Simulation summary

crystal	space group	system	functional	remark	result
Ca2IrGaC6	No. 187	-	r²SCAN	-	average surface energy γ_avg of the Wulff particle 0.87 J m-2; fraction of the Wulff shape covered by the predominant {hkl} family 62 %; flatness of the crystal's equilibrium form 5.18; crystal elongation from the Wulff construction 1; E_form (5 nm NP) -0.155 eV per atom
O3-NaScO2	-	-	r²SCAN	-	donor level depth EC − ED (hydrogenic model) 174.85 meV; donor Bohr radius 3.3 Å; static relative permittivity εr screening a point charge 13.7
BaGa2SiTe6	No. 97	-	r2SCAN+rVV10	-	calculated electronic band gap 0.69 eV
GaP with 1×10¹³ cm⁻³ Zn at +0.6% strain	-	-	effective-mass theory with HSE06 parameters and dopant level	the next with an even envelope	energy splitting to the next level 34.8 meV
MgSnI4	No. 164	-	G₀W₀@r2SCAN	-	bandgap calculated with G0W0 3.14 eV
NaTh3As4	No. 166	-	r²SCAN	-	magnetic moment per atom 0.00 μ_B/atom
LuSi (lutetium monosilicide)	No. 62	(001) surface	GGA-PBE	-	work function 3.45 eV
ThIrSn	No. 189	(11-21) surface	r²SCAN	-	r²SCAN adsorption energy E_ads of molecularly adsorbed CH4 -0.23 eV
ThCl4 (thorium(IV) chloride)	No. 88	H_i	the study of a defect (r2SCAN+rVV10, against HSE06's band edges)	-	ΔEf of the defect at midgap under optimal growth conditions for its formation 1.69 eV
Th2Ru2Al	No. 71	(013) surface	r²SCAN	-	E_surf 1.24 J m-2
TaZnB4	No. 191	-	GGA-PBE	-	mass density 8.46 g/cm3; energy above the convex hull of competing phases 148 meV atom⁻¹; cohesive energy (E_coh) 5.89 eV per atom; electronic density of states at the Fermi level N(EF) 0.31 per eV per atom
Sm3Ni2RuAl3	No. 189	-	r²SCAN	-	mean atomic volume 19.2 Å3/atom
Ce2N2BrCl	P4mm	-	the Hubbard-I limit (on PBEsol, with multiplets scaled to measurement)	-	valency of the f-element ion within the Hubbard-I approximation 4; VB → f electron transfer energy in the Hubbard-I limit 0.4 eV
PbAsO3Cl	No. 147	-	HSE06+D3	-	calculated Eg (direct) 4.38 eV; mass density 6.05 g/cm3; energy above the convex hull of competing phases 32 meV atom⁻¹
Ni3As	No. 221	-	GGA-PBE	-	mass density 8.97 g/cm3; energy above the convex hull of competing phases 60 meV atom⁻¹; cohesive energy (E_coh) 4.45 eV per atom; electronic density of states at the Fermi level N(EF) 1.14 per eV per atom
GaOBr	Pmmn	-	HSE	-	calculated Eg (direct) 4.18 eV
BaNiO2	No. 63	-	PET-OMat, on slabs that it relaxed and DFT didn't	-	area-weighted surface energy ⟨γ⟩ from the Wulff construction (MLIP-relaxed slabs, no DFT relaxation) 0.62 J m-2; Wulff area fraction of the predominant crystal form, from slabs optimized solely with a machine-learned interatomic potential 26 %; Wulff shape flatness (slabs relaxed with an MLIP only) 1.04; elongation of the equilibrium crystal habit, based on surface slabs optimised with a machine-learned potential alone 1.1; ECS sphericity from surface slabs optimised with an ML potential alone 0.94
Ag3Cu/Ag(111) (T = 400 °C, p = 10000 Pa)	-	-	VASP (RPBE)	-	minimum site-exchange energy with the second layer -0.12 eV; O + H reaction barrier 0.79 eV; log₁₀(t_clean/s) -0.56
LaRuSi	No. 129	(001) surface	r²SCAN	-	E_surf 0.42 J m-2
FeB-type thorium monosilicide	-	(001) surface	GGA-PBE	-	E_surf 1.12 J m-2
1.5 µm of Al3InAsP3, doped to 1e15 cm⁻³	-	-	VASP (mBJ)	-	voltage at breakdown 97.8 V; electron ionization threshold energy 3.60 eV; electron drift velocity at breakdown 0.605 10⁷ cm/s
NaLi2BiCl6	No. 148	-	r2SCAN+rVV10, averaged at 300 K	-	⟨mh*⟩ 4.61 mₑ
PaHg3	Fm-3m	-	r²SCAN	-	maximum on-site magnetic moment 1.22 μ_B; saturation magnetic polarisation Js 0.00 T; Fermi-level spin polarization magnitude 0.0 %; FM stabilisation energy against the most favourable competing order -20 meV per magnetic atom
CoBe7Al4	No. 166	-	r²SCAN	-	magnetic moment per atom 0.00 μ_B/atom